First-principles data

Task: estimate the revPBE result for Fe6NbGe6 (P6/mmm) (ferromagnetic configuration).
Answer: net spin moment 0.96 Bohr magnetons per atom

Q: What does PBEsol give for CrHf4NbN6 (P-3m1) (+2.4% uniaxial strain along [0001])?
A: The net spin moment is 0.16 Bohr magnetons per atom.

Q: What does PBE+U give for Mn3SbF12 (Im-3m)?
A: The net spin moment is 0.88 Bohr magnetons per atom.

Q: What does PBE give for CrMoSe6 (Fm-3m)?
A: The net spin moment is 0.20 Bohr magnetons per atom.

Q: What does PBE+U give for Mn3ZnO7 (R-3)?
A: The net spin moment is 0.82 Bohr magnetons per atom.

Task: estimate the r2SCAN+rVV10 result for MoVSSe3 (P3m1) (-2% biaxial strain in the (0001) plane).
Answer: net spin moment 0.15 Bohr magnetons per atom

Q: What does PBE give for Sn6Ni3Co3Mg (Cmm2) ((001)-plane biaxial strain: +1.6%)?
A: The net spin moment is 0.11 Bohr magnetons per atom.

Q: What does LDA give for Tl2V3Sc3C2 (P-4m2) (+1% biaxial (110) strain at constant perpendicular cell length)?
A: The net spin moment is 0.29 Bohr magnetons per atom.

Q: What does LAK give for MoCr3O8 (P2/m) (-1.6% uniaxial strain along [001])?
A: The net spin moment is 0.62 Bohr magnetons per atom.

Q: What does AM05 give for Fe2RbSe3 (Cmcm) (using the CsFe2Se3 cell parameters)?
A: The net spin moment is 0.98 Bohr magnetons per atom.

Task: estimate the r2SCAN result for V2GeO4F2 (Pnma) ((100)-plane biaxial strain: -2%).
Answer: net spin moment 0.44 Bohr magnetons per atom

Task: estimate the PBE result for AlMnLa2O6 (R-3) (using the La2MnFeO6 cell parameters).
Answer: net spin moment 0.40 Bohr magnetons per atom

Task: estimate the optB88-vdW result for Ge2VSbTe5 (P3m1).
Answer: net spin moment 0.23 Bohr magnetons per atom

Q: What does PBE+D3(BJ) give for VTi3S5Se3 (P3m1) (using the Mo3VS5Se3 cell parameters)?
A: The net spin moment is 0.07 Bohr magnetons per atom.

Q: What does PBE+U give for Mo2CrRbO8 (P-3)?
A: The net spin moment is 0.25 Bohr magnetons per atom.

Q: What does PBE give for Al2CoPt (P4/mmm)?
A: The net spin moment is 0.19 Bohr magnetons per atom.

Q: What does HSE06 give for Mn2Y2N3Cl3 (P-6m2)?
A: The net spin moment is 0.75 Bohr magnetons per atom.

Q: What does PBEsol give for Ga2FeTe4 (P-42m) (remark: not the ground state)?
A: The net spin moment is 0.55 Bohr magnetons per atom.

Q: What does PBE give for NiCo2Cu (P3m1) (using the IrCo2Ni cell parameters)?
A: The net spin moment is 0.97 Bohr magnetons per atom.

Task: estimate the PBE+U result for GaFe2InO6 (P-3m1) (antiferromagnetic order between adjacent (0001) planes).
Answer: net spin moment 0.00 Bohr magnetons per atom

Task: estimate the PBEsol result for a nanosheet of MnPS3.
Answer: net spin moment 0.41 Bohr magnetons per atom

Q: What does PBE give for Mn2LiNaS4 (Pm)?
A: The net spin moment is 1.00 Bohr magnetons per atom.

Task: estimate the PBE result for Co6MoW (P-6m2) ((11-20)-plane biaxial strain: +0.8%).
Answer: net spin moment 0.23 Bohr magnetons per atom

Task: estimate the PBE+U result for V3CoNa2O10 (Pm).
Answer: net spin moment 0.25 Bohr magnetons per atom

Task: estimate the LAK result for CaMnSn (P4/nmm) (remark: not the ground state).
Answer: net spin moment 1.44 Bohr magnetons per atom

Task: estimate the PBE result for VNbO4 (Cmmm) (+1% biaxial strain in the (100) plane).
Answer: net spin moment 0.32 Bohr magnetons per atom

Task: estimate the PBEsol result for Sm (P6_3/mmc).
Answer: net spin moment 6.67 Bohr magnetons per atom

Task: estimate the PBE result for Co7Mn (Pmm2) (remark: doubtful).
Answer: net spin moment 0.97 Bohr magnetons per atom

Q: What does revPBE give for SrMn2O3 (Cmmm)?
A: The net spin moment is 1.15 Bohr magnetons per atom.

Task: estimate the PBE result for ZnNaMn6N2 (P4/mmm).
Answer: net spin moment 1.05 Bohr magnetons per atom

Task: estimate the r2SCAN result for FeNi (Pm-3m).
Answer: net spin moment 1.89 Bohr magnetons per atom
As measured, Fe0.5Ni0.5 (alloy, Fm-3m) has a saturation moment per atom of 1.69 μB (experimental value quoted from Swartzendruber et al.).

Task: estimate the PBEsol result for Ni2PtCo2 (R3m) ((0001)-plane biaxial strain: +2.4%).
Answer: net spin moment 1.01 Bohr magnetons per atom